EAM (force field) predicts that Mg1 Ni4 Zr1 (space group F$\bar{4}$3m) has a lowest optical phonon frequency at Γ (imaginary shown as negative) of 116.0 1/cm. r²SCAN+SOC predicts that InAl3As2Sb2 (space group R3m) (-3% biaxial strain in the (0001) plane) has a mean atomic volume of 26.3 A^3/atom. SevenNet-0 (machine-learned potential) gives Au2 Cu1 Sn1 (space group R3m) (-1.5% (10$\bar{1}$0) biaxial strain) a mean atomic volume of 19.6 A^3/atom. r²SCAN gives Ti2NbSi2 (space group P4/mbm) (+3% uniaxial strain along [110]) a lowest optical phonon frequency at Γ (imaginary shown as negative) of 122.7 1/cm. r²SCAN+rVV10 predicts that Ru2 Y2 Zn1 (space group Immm) has a density of states N(E) averaged over approximately E$_F$ ± 0.2 eV of 0.805 states/eV per atom. GGA-PBEsol predicts that Co1 La2 Ni1 Rh2 (space group C2/m) (ε = +1.6% along [010], all other strain components zero) has a density of states N(E) averaged over approximately E$_F$ ± 0.2 eV of 0.805 states/eV per atom, an E(ε) − E(0) of 2.700 meV/atom and a uniaxial normal stress (compression negative) of 3.075 GPa. GGA-PBEsol gives tetragonal PbTiO3 (space group P4mm) (+1% uniaxial strain along [100]) a lowest optical phonon frequency at Γ (imaginary shown as negative) of 87.49 1/cm. HSE gives Al1 Ca2 Si1 (space group Cmcm) (same cell size and shape as Ca$_2$GaAl) a density of states N(E) averaged over approximately E$_F$ ± 0.2 eV of 0.450 states/eV per atom. r²SCAN predicts that hexagonal CdTe has a calculated band-gap energy of 1.21 eV. In the lab, CdTe (wurtzite, P63mc) shows a band gap of 1.53 eV (nanostructure, micro-photoluminescence). r²SCANh gives ordered Ge$_{0.5}$Si$_{0.5}$C (space group P$\bar{6}$m2) (at a pressure of 6 GPa) a calculated E$_g$ (direct) of 2.272 eV. TASK predicts that Ra2Zn4AsP3 (space group Amm2) has a calculated band-gap energy of 0.80 eV. PET-OMAD-S (machine-learned potential) gives Li1 Rh1 Sb1 Y1 (space group F$\bar{4}$3m) an aggregate compressional wave velocity V$_P$ of 4.630 km/s, an isotropic aggregate V$_S$ of 2.467 km/s and a Debye temperature from elastic constants of 314.8 K. GGA-PBEsol gives Cr1 Mo2 O6 V1 (space group R3) (at a pressure of 4 GPa) a mean atomic volume of 9.5 A^3/atom. PET-OMAD-S (machine-learned potential) gives SrLaPd4As4 (space group Cmmm) a shear modulus (VRH average) of 36.64 GPa, a VRH Young's modulus of 97.66 GPa, an ω$_{max}$(Γ) of the simulation cell of 236.2 1/cm, a ΔE$_{mix}$ vs. I4/mmm SrPd$_2$As$_2$ and I4/mmm LaPd$_2$As$_2$ of 1.781 meV/atom, a polycrystalline Poisson's ratio ν (Hill average) of 0.333 and an aggregate compressional wave velocity V$_P$ of 4.216 km/s. r²SCAN+SOC gives Al1 F6 Ta1 (space group Fm$\bar{3}$m) a calculated E$_g$ (direct) of 3.263 eV. HSE gives Co2 Mg1 Sc1 Y1 (space group I$\bar{4}$m2) a mean atomic volume of 18.3 A^3/atom.